GGA-PBEsol run on EuAu2Ge2 [I4/mmm] finished: magnetic moment per atom = 1.37 Bohr magnetons per atom
LAK run on AgPb4 [Ccce] finished: DOS within ~0.4 eV of EF = 0.456 states/eV per atom
HSE06 run on Hf2Ge(100) [I4/mcm], thickness t = 9.8 Å finished: DOS within ~0.2 eV of EF = 0.473 states/eV per atom
r²SCAN run on MgCd2HgTe4 [I-4], phosphorus-on-tellurium substitution, 1 out of 16 finished: unit cell dimension a = 6.510 Å, lattice parameter c = 12.92 Å, ⟨d⟩ from the doped site to its 4 NNs = 2.504 Å, relative change in mean atomic volume = -2.125 %
GGA-PBEsol run on Sr2MgZn [R3m] finished: E_form = -0.03 eV per atom
HSE06 run on Mg6RhAg2(0001) [P-3m1], thickness t = 8.7 Å finished: calculated band gap = 0.00 eV
r²SCAN run on LaRhPtAl2(100) [P4/nmm], thickness t = 4.3 Å finished: mean nearest-neighbor separation = 2.477 Å, slab thickness d between the centres of the outermost atoms = 3.230 Å, minimum interatomic distance = 2.435 Å
GGA-PBEsol run on cesium tin(IV) chloride (Cs2SnCl6) [P-3m1] finished: shear modulus (VRH average) = 4.55 GPa, aggregate Young's modulus Y (VRH) = 11.92 GPa, elastic stiffness c11 = 27.98 GPa, elastic stiffness c12 = 8.95 GPa, elastic stiffness c13 = 3.35 GPa
GGA-PBEsol run on Sr3Lu4O9 [R3], neutral lutetium vacancy defect (site 4 of 4), 32-atom simulation cell, with respect to the elemental phases finished: ΔEf = 12.03 eV
r²SCAN-L run on CaRuCoSi2 [I-4m2], nickel-on-cobalt substitution, 1 out of 5 (remark: doubtful: it includes the strain energy of another functional's geometry) finished: substitution energy = -0.31 eV
MS0 run on TiMoSTe3 [P3m1] finished: calculated E_gap (HOMO-LUMO) = 0.091 eV
HSE06 run on MnNi3 [P6_3/mmc] finished: magnetic moment per atom = 1.54 Bohr magnetons per atom; vs observed: MnNi3 (Cu3Au(L1_2) type, ordered, Pm-3m): saturation moment per atom = 1.1 μB (extrapolated to 0 K, highest reported value)
optB86b-vdW run on ZrPtGe(001) [Pnma], thickness t = 15.3 Å finished: calculated band gap = 0.00 eV
HISS run on Zr2CoNi [P21/m], (010) surface, 6.0 Å film (remark: doubtful: it includes the strain energy of another functional's geometry) finished: surface energy γ = 2.10 J/m2
MS-PBEl run on MgSc2CSb [P4/mmm], neutral carbon self-interstitial, 30-atom simulation cell, with respect to the elemental phases (remark: doubtful: it includes the strain energy of another functional's geometry) finished: ΔEf = 1.01 eV
optB88-vdW run on rock salt lead(II) selenide, calcium-on-lead substitution, 1 out of 16 (remark: doubtful: it includes the strain energy of another functional's geometry) finished: substitution energy = -3.00 eV
r²SCAN run on Ba2VO4 [P2_1/c], selenium-on-oxygen substitution (site 3 of 4), 1 out of 16 finished: substitution energy = 3.00 eV
GGA-PBEsol run on lutetium tantalate (LuTaO4) [C2/m] finished: conduction-band effective mass = 1.01 m₀
GGA-PBEsol run on LaRuIrP2 [P4/nmm] finished: atomic volume = 16.6 Å3/atom
r²SCAN+D3(BJ)-ATM run on As2O3 [P21], sheet, 2 layers (remark: doubtful) finished: CBM depth below vacuum = 2.13 eV
r²SCAN run on ScHfCu(110) [I4mm], thickness t = 11.1 Å finished: DOS within ~0.2 eV of EF = 1.012 states/eV per atom
GGA-PBEsol run on A15 Mo3Al [Pm-3n], Sn substituting for Al, 1 in 8 finished: substitution energy = 1.04 eV
r²SCAN run on Hf2CoGe2(100) [P4/mbm], thickness t = 12.4 Å finished: mean nearest-neighbor separation = 2.511 Å, slab thickness d between the centres of the outermost atoms = 11.76 Å, minimum interatomic distance = 2.336 Å
GGA-PBEsol run on Ba2TaRuO6 [P4/mmm], neutral interstitial hydrogen atom, supercell of 30 atoms finished: DOS within ~0.4 eV of EF = 0.196 states/eV per atom, spin polarization near EF = -24.08 %, net spin magnetization integrated over the cell = 1.956 Bohr magnetons, largest local spin magnetic moment μ_spin = 0.610 Bohr magnetons
HSE12 run on Ni3PtO8 [P-3m1] finished: calculated band gap = 2.48 eV
MACE-MPA-0+D3(BJ) (machine-learned potential) run on In2S2Se [R-3m], two-dimensional (2D) nanosheet, 1-layer finished: cleaving energy = 0.41 J/m2
SevenNet-l3i5 (machine-learned potential) run on Cs3Li3Fe3AsS5 [P1], distant dopant pair finished: binding energy Eb of the defect pair (negative for attraction) = 0.056 eV
r²SCAN run on Ba4Rh2AuZn [P-6m2], neutral gold vacancy defect, supercell of 32 atoms finished: DOS within ~0.4 eV of EF = 0.705 states/eV per atom
r²SCAN run on Fe2Pd7 [Fmmm] finished: magnetic moment per atom = 1.02 Bohr magnetons per atom
r²SCAN+rVV10 run on beta-V2O5 [P21/m], Al substituting for V (4-fold site), 1 in 8 finished: net spin magnetization integrated over the cell = 2 Bohr magnetons, largest local spin magnetic moment μ_spin = 0.750 Bohr magnetons
HSE06 run on arsenopyrite-type rhodium diphosphide [P2_1/c] finished: unit cell dimension a = 5.715 Å, unit-cell parameter b = 5.774 Å, lattice parameter c = 5.814 Å, theoretical density = 6.191 g cm⁻³, mean nearest-neighbor separation = 2.236 Å, conventional unit cell angle β = 112.8 deg; vs observed: a = 5.74, b = 5.79, c = 5.83 Å (powder, on the paper's own axes), density = 6.053 g/cm³ (arsenopyrite, 298 K)
HSE06 run on L11 PtCu [R-3m], lead-on-platinum substitution, 1 out of 16 finished: substitution energy = 1.07 eV